Formula & Symmetry & System & Theory & Atomic volume [Å³ per atom] & measured \\
\hline
TaVO5 & C2/m & biaxially strained by -1% in the (001) plane & PET-OMat-S (machine-learned potential) & 16.8 & unstrained TaVO5 (Pnma): volume = 16.19 Å³/atom (diffraction) \\
ordered CoGe0.25Si0.75 & R3 & under 16 GPa & DFT (LDA) & 10.1 & - \\
Sr2HfRuO6 & P4/mmm & - & DFT (PBE) & 13.4 & - \\
In3B4As7 & Cm & under 2 GPa & r2SCAN+rVV10 & 21.5 & - \\
NiS & Fm-3m & biaxially strained by -0.5% in the (001) plane & revPBE & 13.3 & unstrained NiS (R3m): volume = 13.96 Å³/atom (diffraction) \\
HYO2 & Pmn21 & - & MACE-MPA-0 (machine-learned potential) & 11.8 & - \\
ordered Hf0.5Ti0.5Si2 & Amm2 & biaxially strained by -1.2% in the (010) plane & MACE-MPA-0 (machine-learned potential) & 15.0 & - \\
ordered Hg0.25Zn0.75S & P3m1 & - & Stillinger-Weber (force field) & 21.1 & - \\
Ba2TiSnO6 & P4/mmm & biaxially strained by +3% in the (001) plane & r2SCAN+rVV10 & 13.9 & - \\
Pb3Si5 & C222 & - & DFT (LDA) & 20.6 & - \\
YTaO4 & P-4m2 & at 4.5 GPa & CHGNet 0.3.0 (machine-learned potential) & 11.4 & YTaO4 (P2/c) at ambient pressure: volume = 12.22 Å³/atom (diffraction) \\
ordered HgS0.5Te0.5 & P3m1 & -1% [0001] uniaxial strain & DFT (PBE) & 32.1 & - \\
ZrSi2O6 & C2 & - & DFT (PBE) & 16.4 & - \\
NbReS2Se2 & R3m & - & PBE+D3(BJ) & 18.6 & - \\
Hf2ZrAl & Pmm2 & biaxially strained by +1.6% in the (010) plane & DFT (PBEsol) & 20.7 & - \\
Co3CuIn2 & P-6m2 & under 12 GPa & SevenNet-0 (machine-learned potential) & 13.2 & - \\